DFT results

crystal, symmetry, method, volume [Å³ per atom], experiment
Nb3Ti8SbO26, "P1, no. 1", r2SCAN meta-GGA, 11.0, -
Li3Hf7Ir7Cu3Ga3Sb4, R3, r2SCAN meta-GGA, 16.6, -
Zr2YO5Cl, "P-3m1, no. 164", r²SCAN+rVV10, 13.5, -
WO3, "Pbcn, no. 60", HSEsol, 13.4, WO3 (P21/c): volume 13.22 Å³/atom (diffraction)
AlMn, "C2/m, no. 12", r2SCAN meta-GGA, 14.0, -
Ba2OsO6, P-3m1, r2SCAN meta-GGA, 14.3, -
Pd2NiNb, "I4/mmm, no. 139", r2SCAN meta-GGA, 14.3, -
ordered Na0.5Li0.5BaB6Se, "C2221, no. 20", r2SCAN meta-GGA, 13.9, -